Calculated properties

CdSe4Te2Zn5 (P31m) | HSE | computed electronic band gap: 1.89 eV
F3La (P6_3/mmc), -2% [0001] uniaxial strain | GW (G₀W₀@PBEsol) | optical absorption threshold at 10 per micron: 11.20 eV | reflectivity at 589 nm: 5.136 % | refractive index n (λ = 589 nm): 1.586 | optical extinction coefficient at a wavelength of 589 nm: 0.000 | refractive index n (λ = 193 nm): 1.661 | optical extinction coefficient at a wavelength of 193 nm: 0.000; vs measured: unstrained F3La (P-3c1): refractive index 1.602 (at 546 nm)
NTiZr3 (Pm-3m) | N12 | lowest zone-center optical phonon frequency (negative if imaginary): 193.2 cm^-1
OSc2Sn (P6_3/mmc) | r²SCAN | E_form: -1.85 eV/atom
C4H5N3O5 (P-1), under biaxial strain of -2.4% in the (001) plane | rVV10 | atomic volume: 9.3 Å³ per atom; vs measured: unstrained C4H5N3O5 (P-1): volume 9.84 Å³/atom (170 K, diffraction)
W3Ag2Ni (P4/mmm), on the lattice of W3Ir2Ni | GGA-PBEsol | DOS within ~0.2 eV of EF: 0.955 states/eV per atom | modulus of rigidity (Hill average): 95.02 GPa | E_VRH: 257.7 GPa | second-order elastic constant C11: 388.7 GPa | second-order elastic constant C12: 221.0 GPa | second-order elastic constant C13: 271.5 GPa
Ru3Al5 (C2/m) | GGA-PBEsol | E_form: -0.53 eV/atom
Cs2I5Sc (P4/mmm) | GGA-PBEsol | atomic volume: 47.7 Å³ per atom
Hf4Mo (Fmmm) | r²SCAN | ρ: 12.98 g/cc | ⟨dNN⟩: 2.837 angstrom | cell parameter a: 3.332 angstrom | cell parameter along the b axis: 5.146 angstrom | c-axis length: 24.17 angstrom | shortest interatomic distance involving Mo: 2.689 angstrom
CoRu7W2 (P3m1) | HSE | atomic volume: 13.7 Å³ per atom
Al3Co3NbTa (P4mm), (001) biaxial strain, ε∥ = +2%, ε⊥ = 0 | GGA-PBEsol | computed electronic band gap: 0.00 eV
Cu5SiSn (P4/mmm), ε = -3% along [110], all other strain components zero | r²SCAN | ⟨dNN⟩: 2.431 angstrom | minimum distance from Cu to its nearest neighbors: 2.341 angstrom | maximum distance from Cu to its first-shell neighbors: 3.071 angstrom
Au4Mn2Zn3 (C2/m) | HSE | atomic volume: 16.4 Å³ per atom
Ge2Hf2Ru (P4/mbm) | PBEsol+DMFT | computed electronic band gap: 0.00 eV
AlNi4U (F-43m), under biaxial strain of +3% in the (001) plane | MACE-MPA-0 (machine-learned potential) | lowest zone-center optical phonon frequency (negative if imaginary): 39.03 cm^-1
Ag4CuAuTa2Te8 (I-4m2) | r²SCAN | computed electronic band gap: 1.40 eV
CrF6Mg (R-3) | RPA@PBEsol (remark: doubtful: it includes the strain energy of another functional's geometry) | E_form: -2.92 eV/atom
C3N2VZr4 (R-3m) | GGA-PBEsol | computed electronic band gap: 0.00 eV
Ni3Sr2 (P-3m1) | AM05 | E_form: -0.05 eV/atom
Hg2Zn5Te7 (I-4m2) | r²SCAN | bulk modulus K: 47 GPa
BaEr2O5Pd (Immm) | PBEsol+SOC | DOS within ~0.2 eV of EF: 1.267 states/eV per atom | largest local spin magnetic moment μ_spin: 2.531 μB | largest single-atom μ_orb (magnitude): 4.034 μB
Ag2NiSiTe4 (I-42m) | PBEsol+DMFT | max. long-lived d moment (PM state): 0.411 μB | max. instantaneous d moment: 1.018 μB | quasiparticle mass enhancement: 1.587
CdTe8Zn7 (R3m) | GGA-PBEsol | E_form: -0.39 eV/atom
ScSi2 (Cmcm) | PET-MAD-S 1.6 (machine-learned potential) | bulk modulus K: 89 GPa